Simulation summary

- Hf$_{4}$GaSi (space group I422): WC formation enthalpy -0.59 eV/atom
- H$_{2}$Sb$_{2}$ZrO$_{6}$ (space group P$\bar{3}$m1): LDA (remark: doubtful: it relaxed to a cell whose proportions differ from the given one's by over 8%) softest optical mode frequency at q = 0 (negative if unstable) -132.0 cm-1
- CaPb$_{2}$SnTe$_{4}$ (space group P2/m), uniaxial strain ε = +1.2% along [001]: DD-r²SCANH calculated lowest direct bandgap 0.939 eV
- ordered In$_{0.5}$Al$_{0.5}$N (space group P3m1): PET-MAD-S 1.6 (machine-learned potential) direction-averaged lattice contribution to the thermal conductivity at 300 K 98.36 W m-1 K-1, κ$_{L}$ perpendicular to c at 300 K 107.1 W m-1 K-1, lattice thermal conductivity parallel to c (300 K) 80.95 W m-1 K-1, directionally averaged lattice thermal conductivity at 300 K without isotope scattering 99.48 W m-1 K-1
- VFeCoZn (space group F-43m): r2SCAN electronic density of states near the Fermi level (within about 0.2 eV) 0.240 states/eV per atom, mean carrier speed at the Fermi energy 1.570 10⁵ m/s
- Mg4CdZnO6 (space group P-3m1): r2SCAN κ$_{L}$ perpendicular to c at 300 K 11.63 W m-1 K-1
- Zn$_{7}$S$_{2}$Se$_{2}$Te$_{3}$ (space group R3m): r2SCAN average electron effective mass 0.15 m₀
- TaCr$_{2}$Mn (space group F$\bar{4}$3m), (111)-plane biaxial strain: +2.4%: PBEsol electronic density of states near the Fermi level (within about 0.2 eV) 0.679 states/eV per atom, mean carrier speed at the Fermi energy 2.313 10⁵ m/s, strain energy 15.30 meV per atom, avg. in-plane stress (+ = tension) 8.021 GPa
- Li7Zn (space group Fm-3m): MS0 formation enthalpy -0.03 eV/atom
- YLuV$_{2}$Se$_{8}$ (space group I$\bar{4}$), (001)-plane biaxial strain: +0.75%: HSE06 calculated band gap 0.88 eV
- GaAlInB$_{2}$N$_{5}$ (space group Cm), (001)-plane biaxial strain: -0.8%: r2SCAN softest optical mode frequency at q = 0 (negative if unstable) 117.0 cm-1, mean clamped-ion dielectric constant 5.476, mean long-wavelength refractive index 2.340
- Cu$_{2}$HgGeSTe$_{2}$Se (space group Cm): PBEsol compression modulus 61 GPa
- MgHg$_{3}$RhNi (space group C2/m): PBEsol (remark: without LO-TO splitting) highest phonon wavenumber at q = 0 (without LO–TO splitting) 307 cm-1
- Au$_{2}$Ni$_{2}$SnSb (space group I4mm): LAK (remark: doubtful: it includes the strain energy of another functional's geometry) formation enthalpy 0.06 eV/atom
- TaTiVN3 (space group P3): PET-OMat-S (machine-learned potential) average volume per atom 10.4 Å³ per atom
- TaAg$_{2}$Cu$_{3}$ (space group P4mm), at 16 gigapascals: HSE06 (remark: without LO-TO splitting) highest phonon wavenumber at q = 0 (without LO–TO splitting) 258 cm-1
- BaSrSb (space group P4/nmm): HSE06 electronic density of states near the Fermi level (within about 0.2 eV) 1.371 states/eV per atom
- CsK2Rb2F5 (space group C2/m), -1% uniaxial strain along [001]: PBEsol (remark: without LO-TO splitting) highest phonon wavenumber at q = 0 (without LO–TO splitting) 243 cm-1
- CoPtB2 (space group Amm2): revTPSS calculated band gap 0.00 eV
- ordered Zr$_{0.5}$Ti$_{0.5}$Se$_{2}$ (space group P2/m): r²SCAN+D3(BJ) average volume per atom 23.7 Å³ per atom; vs expt.: volume = 23.13 Å³/atom (diffraction)
- Ir$_{2}$CoGa (space group P4/mmm): PBEsol+SOC (remark: not the ground state) electronic density of states near the Fermi level (within about 0.2 eV) 1.294 states/eV per atom, highest spin moment of any atom 1.096 μ_B, maximum absolute local orbital moment 0.060 μ_B
- WRu$_{2}$Cu (space group Fm$\bar{3}$m): PBEsol ν$_{VRH}$ 0.375
- ordered Mg$_{0.25}$Cd$_{0.25}$Hg$_{0.5}$Se (space group I$\bar{4}$2m): r2SCAN a 6.127 angstrom, unit-cell edge length c 12.15 angstrom, density 6.217 g/cm³, ⟨d$_{NN}$⟩ 2.612 angstrom
- bismuth oxysulfide (Bi$_{2}$O$_{2}$S) (space group Pnnm): LDA (remark: doubtful) softest optical mode frequency at q = 0 (negative if unstable) 16.18 cm-1